{"compound": "C15 DyAl2", "method": "r2SCAN meta-GGA", "shear modulus G [GPa]": 67.2, "Young modulus [GPa]": 160, "ν": 0.19, "density [g cm⁻³]": 5.99, "bulk modulus (K) [GPa]": 87.3, "elastic anisotropy (universal index)": 0.07, "experiment": "density 5.965 g/cm³ (X-ray density)"}
{"compound": "Li8N2Se", "space_group": "I41md, #109", "method": "r2SCAN meta-GGA", "density-of-states mass of conduction electrons [m₀]": 0.36, "conduction band effective density of states Nc at 300 K [cm⁻³]": 5.4e+18, "energy separation to the next conduction band [eV]": 1.21, "effective mass (holes) [m₀]": 6.1, "valence-band density-of-states effective mass [m₀]": 19, "effective density of states for holes at T = 300 K [cm⁻³]": 2e+21}
{"compound": "CsMnBi", "space_group": "P4/nmm, #129", "method": "r²SCAN + spin-orbit coupling", "magnetocrystalline anisotropy constant [MJ/m³]": 2.28, "anisotropy energy E_ani [meV per magnetic atom]": 1.5}
{"compound": "Ta2NbFe8Ga", "space_group": "P3m1", "method": "r2SCAN meta-GGA", "net magnetic moment μ [μB/atom]": 1.33}
{"compound": "ordered Hg0.5Cd0.5Te", "space_group": "I-42d, #122", "method": "r²SCAN+rVV10", "ab-plane effective electron mass [m₀]": 0.041, "electron mass parallel to the c-axis [m₀]": 0.041}
{"compound": "FeGe4P4", "space_group": "P1", "method": "r2SCAN meta-GGA", "volume [Å3/atom]": 17.3}
{"compound": "NaAgF3", "space_group": "P21/c, #14", "method": "r²SCAN shifted to the HSE06 gap", "theoretical absorption onset relative to the band gap [eV]": 0.12, "E_onset (direct absorption, α = 10/μm) [eV]": 2.86, "absorption coefficient at 589 nm from direct transitions [per μm]": 0.00, "ideal PCE at 0.5 μm absorber thickness (direct transitions only) [%]": 8.1}
{"compound": "CaY2Ag3", "space_group": "P-3m1", "method": "r2SCAN meta-GGA", "bare intraband plasma frequency ħω_p [eV]": 4.17, "smallest eigenvalue of the unscreened plasma frequency tensor [eV]": 3.77, "lowest plasmon energy ħω_pl [eV]": 11.20, "plasmonic quality factor −ε1/ε2 at 633 nm": 0.66, "solar-weighted absorptance of an optically thick sample [%]": 35, "T_vis of a 10 nm film [%]": 51}
{"compound": "C5H6N2", "space_group": "P212121, #19", "method": "r²SCAN+rVV10", "volume [Å3/atom]": 8.6, "experiment": "volume 9.18 Å³/atom (150 K, diffraction)"}
{"compound": "Ru3IrO8", "space_group": "Immm, #71", "method": "r2SCAN meta-GGA", "enthalpy of formation [eV/atom]": -1.14}
{"compound": "BaMgRh", "space_group": "P4/nmm, #129", "method": "r2SCAN meta-GGA", "average Bader volume of Ba [Å^3]": 31.3, "average Bader volume of Mg [Å^3]": 7.1, "average Bader volume of Rh [Å^3]": 40.4}
{"compound": "InMo3Se3", "space_group": "P63/m, #176", "method": "r2SCAN meta-GGA", "In-5s N(EF) per eV per In atom": 0.00, "In-5p N(EF) per eV per In atom": 0.007, "Mo-4d N(EF) per eV per Mo atom": 0.032, "Se-4p N(EF) per eV per Se atom": 0.004}
{"compound": "BaV(SO4)2", "space_group": "R-3, #148", "method": "r²SCAN+U", "energy separation to the next valence band of the same spin [eV]": 0.12}
{"compound": "HfPd4Au3", "space_group": "P4/mmm, #123", "method": "r2SCAN meta-GGA", "shear modulus G [GPa]": 59.8, "Young modulus [GPa]": 161, "ν": 0.35, "density [g cm⁻³]": 15.2, "bulk modulus (K) [GPa]": 174, "elastic anisotropy (universal index)": 0.61}
{"compound": "TlAg2F6", "space_group": "P21/c", "method": "r2SCAN meta-GGA", "(ρλ)_max (worst transport axis) [×10⁻¹⁶ Ω m²]": 693, "spin polarization of the current [%]": -100}
{"compound": "Ba2MgNbO6", "space_group": "Fm-3m, #225", "method": "r2SCAN meta-GGA", "color coordinate L*": 35, "colour parameter a*": -4, "b* (CIELAB color)": -6, "chroma in the CIE L*a*b* colour space": 7}
{"compound": "Na2BSO4F3", "space_group": "P-1", "method": "r²SCAN + spin-orbit coupling", "spin splitting of the valence band [meV]": 0.00, "spin-splitting parameter α of the valence band [eV Å]": 0.00, "CB spin splitting [meV]": 0.00, "spin-splitting strength α in the conduction band [eV Å]": 0.00}
{"compound": "La2Ru", "space_group": "Pnma, #62", "method": "r2SCAN meta-GGA", "minimum lanthanum–ruthenium bond distance d_min [Å]": 2.69}
{"compound": "Fe6Ga2Al", "space_group": "C2/m, #12", "method": "r2SCAN meta-GGA", "net magnetic moment μ [μB/atom]": 1.68}
{"compound": "Fe3NiP8", "space_group": "P2/m", "method": "r2SCAN meta-GGA", "density of electronic states at εF [per eV per atom]": 0.13}
{"compound": "Ta2V3Rh", "space_group": "P63/mmc, #194", "method": "r2SCAN meta-GGA", "enthalpy of formation [eV/atom]": -0.31}
{"compound": "Ti4NbAl", "space_group": "Cmcm, #63", "method": "r2SCAN meta-GGA", "plasma energy ħω_p [eV]": 1.29, "vF,rms [×10⁵ m/s]": 1.69, "ρ·λ [×10⁻¹⁶ Ω m²]": 53.3, "ωp,min [eV]": 1.02, "largest principal value of ωp [eV]": 1.44, "ρλ product along the best axis [×10⁻¹⁶ Ω m²]": 44.3}
{"compound": "GaAlTeO6", "space_group": "P42nm", "method": "r2SCAN meta-GGA", "VB1–VB2 splitting [eV]": 0.46}
{"compound": "Ge3As2P", "space_group": "C2/m, #12", "method": "r²SCAN+rVV10", "volume [Å3/atom]": 22.9}
{"compound": "ordered TiTe0.5S1.5", "space_group": "Pm, #6", "method": "HSE06 hybrid DFT", "theoretical E_gap with SO coupling [eV]": 0.00}
{"compound": "K2BaUI8", "space_group": "P2/m", "method": "r²SCAN+U", "centre of gravity of the occupied U 5f states with respect to the top of the valence band [eV]": -1.09, "per-atom electron population of the occupied I(5p) states": 5.5, "centre of gravity of the occupied I 5p states with respect to the top of the valence band [eV]": -1.21}
{"compound": "Sc4PtCu3", "space_group": "P4/mmm, #123", "method": "r2SCAN meta-GGA", "mean Bader effective charge QB of Sc [e]": 1.55, "mean Bader effective charge QB of Pt [e]": -2.21, "mean Bader effective charge QB of Cu [e]": -1.32}
{"compound": "BaPd4Si2", "space_group": "P42/mnm", "method": "r2SCAN meta-GGA", "average Bader volume of Ba [Å^3]": 22.3, "average Bader volume of Pd [Å^3]": 18.4, "average Bader volume of Si [Å^3]": 14.5}
{"compound": "KIBrF", "space_group": "R3m, #160", "method": "r²SCAN+rVV10", "hole eff. mass (ab plane) [m₀]": 2.0, "c-axis hole effective mass [m₀]": 7.6}
{"compound": "K3TbDy2O6", "space_group": "C2/m", "method": "r2SCAN meta-GGA", "mh* along a [m₀]": 1.6, "b-axis hole effective mass [m₀]": 1.6, "effective mass of holes along c* [m₀]": 7.2}
{"compound": "Ca4InSnN2", "space_group": "Amm2, #38", "method": "r2SCAN meta-GGA", "enthalpy of formation [eV/atom]": -0.87}
{"compound": "BaSb2F12", "space_group": "P-1, #2", "method": "r²SCAN+rVV10", "B/G": 1.60, "longitudinal acoustic velocity [km s⁻¹]": 3.23, "transverse sound velocity [km s⁻¹]": 1.89, "average sound speed v_avg [km s⁻¹]": 2.09, "Debye characteristic temperature [K]": 259, "κL,min [W/(m·K)]": 0.68}